Simulation summary

Task: estimate the r2SCAN result for a two-dimensional crystal of ReMoW2SeS7.
Answer: net magnetization 0.07 μ_B/atom

Q: What does SCAN give for nickel chloride (NiCl2) [P-3m1] (at 3 GPa)?
A: The net magnetization is 0.67 μ_B/atom.

Task: estimate the PBE result for BeCo [Pm-3m].
Answer: net magnetization 0.19 μ_B/atom

Task: estimate the PBEsol result for FeV [Cmmm] (on the lattice of MoFe).
Answer: net magnetization 0.00 μ_B/atom
When unstrained FeV (Pm-3m) is measured, the saturation moment per atom is 0.41 μB (saturation magnetisation).

Q: What does PBE0 give for Mn2SeSO8 [Amm2] (spins alternating (100) planes)?
A: The net magnetization is 0.00 μ_B/atom.

Q: What does PBE+U give for InV2SbO6 [P1]?
A: The net magnetization is 0.00 μ_B/atom.

Task: estimate the PBEsol result for Pt2Fe5 [C2/m].
Answer: net magnetization 1.99 μ_B/atom

Q: What does PBEsol give for VHfSr3O7 [I4mm]?
A: The net magnetization is 0.06 μ_B/atom.